Computed values

Experiment gives Bi2Se3 (R-3m) a bulk modulus of 32.9 GPa (powder, equation-of-state fit). According to PBEsol, Reuss's bound, as under hydrostatic pressure, rhombohedral Bi2Se3 (R-3m) has a bulk modulus of 27 GPa. Experimentally, Ti3AlC2 (P63/mmc) has a highest zone-centre phonon of 663 cm⁻¹ (by Raman scattering). At the MS2 level, Ti3AlC2 MAX phase (remark: without LO-TO splitting) shows a highest zone-center phonon frequency of 677 cm⁻¹. As measured, GaN (P63mc) has a highest zone-centre phonon of 692 cm⁻¹ (300 K, inelastic x-ray scattering). At the r2SCAN+D3 level, wurtzite GaN (P63mc) (remark: without LO-TO splitting) shows a highest zone-center phonon frequency of 704 cm⁻¹. In experiments on SrCrO4 (P21/c), the volume is 14.26 Å³/atom (diffraction). At the DFT (PBEsol) level, monazite-type SrCrO4 shows a volume of 14.1 Å³ per atom. In the lab, GeI2 (P-3m1) shows a = 4.249 Å (CdI2 type). According to r2SCAN meta-GGA, CdI2-type GeI2 has a lattice constant a of 4.270 Å and a lattice constant c of 7.162 Å. In experiments on YMnO3 (P63cm), the optical gap is 1.28 eV (hexagonal, single crystal, 298 K, absorption edge). According to optB86b-vdW, hexagonal YMnO3 (P63cm) has a calculated least direct gap of 0.57 eV. Experiment gives Nb2AlC (P63/mmc) a = 3.107, c = 13.888 Å (X-ray diffraction). According to SCAN, 211 MAX phase Nb2AlC has a lattice constant a of 3.101 Å and a lattice constant c of 13.890 Å. As measured, CsCl (Pm-3m) has a highest zone-centre phonon of 101 cm⁻¹ (film, far-infrared transmission). At the LAK level, α-CsCl (remark: without LO-TO splitting) shows a highest zone-center phonon frequency of 104 cm⁻¹. In experiments on Pt (Fm-3m), the volume is 15.08 Å³/atom (diffraction). According to vdW-DF2, face-centered cubic Pt has a volume of 17.4 Å³ per atom. According to r2SCAN+D3, Ba6SbB3S12 (P21/c) has a lattice constant a of 12.899 Å, a lattice constant b of 21.107 Å, a lattice constant c of 8.402 Å and a cell angle β of 101.69 degrees. Measurements on Cs2Hg6S7 (P42nm) find a band gap of 1.61 eV. According to HLE17, Cs2Hg6S7 (P42nm) (on the r2SCAN+rVV10 structure) has a calculated band gap of 1.29 eV. Experimentally, TiAl3 (I4/mmm) has a formation enthalpy of -146.4 kJ/mol, or -0.3793 eV/atom (DO22, 298 K). According to BLYP, D022 TiAl3 has a formation energy of -0.39 eV per atom.